Computed values

C17H16N2 in I41 / DFT-HSE06 / calculated lowest direct bandgap: 4.25 eV / calculated band gap in the presence of spin-orbit coupling: 4.25 eV
tetragonal Cs₂NbSBr₅ in I4mm, No. 107 / r2SCAN+rVV10 / calculated lowest direct bandgap: 1.60 eV
NaI·H2O in Pmma / DFT-HSE06 / calculated lowest direct bandgap: 4.86 eV / calculated band gap in the presence of spin-orbit coupling: 4.57 eV / calculated minimum direct band gap with spin-orbit coupling: 4.59 eV
triclinic MgFeV(P₂O₇)₂ in P1, No. 1 / DFT-HSE06 / calculated lowest direct bandgap: 2.87 eV
Rb2TiBr2Cl4 in I4/mmm / DFT-HSE06 / calculated lowest direct bandgap: 2.98 eV / calculated band gap in the presence of spin-orbit coupling: 2.83 eV / calculated minimum direct band gap with spin-orbit coupling: 2.86 eV
SnF2 in P42/mnm / DFT-HSE06 / calculated lowest direct bandgap: 3.75 eV / calculated band gap in the presence of spin-orbit coupling: 3.47 eV / calculated minimum direct band gap with spin-orbit coupling: 3.58 eV
monoclinic Pb₂ZrTiO₆ in Cm, No. 8 / GW (G0W0@r2SCAN) / calculated lowest direct bandgap: 4.36 eV / quasiparticle weight at the valence band maximum: 0.77 / Z(CBM): 0.78 / calculated band gap in the presence of spin-orbit coupling: 4.15 eV / calculated minimum direct band gap with spin-orbit coupling: 4.15 eV
LiAgPbBr4 in Imma / DFT-HSE06 / calculated lowest direct bandgap: 3.91 eV / calculated band gap in the presence of spin-orbit coupling: 3.32 eV / calculated minimum direct band gap with spin-orbit coupling: 3.45 eV
rhombohedral KNa₂SbF₆ in R3, No. 146 / DFT-HSE06 / calculated lowest direct bandgap: 5.99 eV / calculated band gap in the presence of spin-orbit coupling: 5.89 eV / calculated minimum direct band gap with spin-orbit coupling: 5.95 eV
rhombohedral ordered Mg₀.₅Zn₀.₅O in R3̄m, No. 166 / DFT-HSE06 / calculated lowest direct bandgap: 4.85 eV / calculated band gap in the presence of spin-orbit coupling: 4.47 eV; vs measured: Mg0.5Zn0.5O (alloy): band gap 4.5 eV (film); Mg0.5Zn0.5O (alloy, P63mc): band gap 4.5 eV (film)
C7NBrF4 in Pna21 / DFT-HSE06 / calculated lowest direct bandgap: 4.21 eV / calculated band gap in the presence of spin-orbit coupling: 4.20 eV
orthorhombic LiWSbO₆ in Pbcn, No. 60 / DFT-HSE06 / calculated lowest direct bandgap: 4.23 eV / calculated band gap in the presence of spin-orbit coupling: 4.22 eV / calculated minimum direct band gap with spin-orbit coupling: 4.22 eV